First-principles data

rhombohedral NaGdS$_2$ (sodium gadolinium sulfide) (space group R$\bar{3}$m) by HSE06 hybrid DFT => calculated minimum direct band gap 3.24 eV, calculated band gap in the presence of spin-orbit coupling 3.20 eV; vs lab value: NaGdS2 (R-3m): band gap 3.76 eV (doped, band edge in photoluminescence excitation)
UGeTe4 (space group Cmc21) by r²SCAN+rVV10 => calculated minimum direct band gap 0.75 eV
tetragonal Ag$_2$AlBO$_4$ (space group I$\bar{4}$) by HSE06 hybrid DFT => calculated minimum direct band gap 2.87 eV
cubic Mg$_3$ZnSe$_4$ (space group P$\bar{4}$3m) by HSE06 hybrid DFT => calculated minimum direct band gap 3.22 eV, calculated band gap in the presence of spin-orbit coupling 3.08 eV
orthorhombic MgZnSeS (space group Pna2$_1$) by HSE06 hybrid DFT => calculated minimum direct band gap 3.52 eV, calculated band gap in the presence of spin-orbit coupling 3.45 eV
orthorhombic BaHgS$_2$ (space group Pmc2$_1$) by HSE06 hybrid DFT => calculated minimum direct band gap 2.03 eV
tetragonal HgCd$_3$Te$_4$ (space group I$\bar{4}$2m) by HSE06 hybrid DFT => calculated minimum direct band gap 1.15 eV; vs lab value: Cd0.75Hg0.25Te (alloy, F-43m): optical gap 1.15 eV (film, electrodeposited as x = 0.72, annealed at 300 C with Hg loss, optical absorption)
Li2Mn3I8 (space group R-3m) by HSE06 hybrid DFT => calculated minimum direct band gap 3.69 eV
Sr2PoO (space group P4/nmm) by HSE06 hybrid DFT => calculated minimum direct band gap 2.63 eV
ilmenite magnesium titanate by HSE06 hybrid DFT => calculated minimum direct band gap 5.34 eV; vs lab value: band gap 3.7 eV (298 K)
monoclinic CaNb$_2$O$_6$ (calcium metaniobate) (space group P2$_1$/c) by HSE06 hybrid DFT => calculated minimum direct band gap 4.76 eV
trigonal WSeS (tungsten sulfoselenide) (space group P$\bar{3}$m1) by HSE06 hybrid DFT => calculated minimum direct band gap 2.11 eV, calculated band gap in the presence of spin-orbit coupling 1.33 eV; vs lab value: WSeS (P3m1): optical gap 1.89 eV (film, 1 layer, 4 K, reflectance contrast and photoluminescence); WSeS (alloy, P63/mmc): optical gap 1.77 eV (1 layer, micro-photoluminescence peak)
monoclinic Mg$_2$Ge$_2$AsP$_3$ (space group C2) by HSE06 hybrid DFT => calculated minimum direct band gap 2.03 eV, calculated band gap in the presence of spin-orbit coupling 2.02 eV, density ρ 3.31 g/cm³, decomposition energy ΔE$_d$ (compound minus competing phases) 9 meV/atom
tetragonal LiMg$_2$AlSe$_4$ (space group I$\bar{4}$2m) by HSE06 hybrid DFT => calculated minimum direct band gap 3.83 eV, density ρ 3.32 g/cm³, decomposition energy ΔE$_d$ (compound minus competing phases) 5 meV/atom
sulvanite copper niobium sulfide (space group P$\bar{4}$3m) by HSE06 hybrid DFT => calculated minimum direct band gap 3.12 eV
orthorhombic Rb$_2$CrF$_8$ (space group Pnma) by HSE06 hybrid DFT => calculated minimum direct band gap 2.17 eV, calculated band gap in the presence of spin-orbit coupling 2.17 eV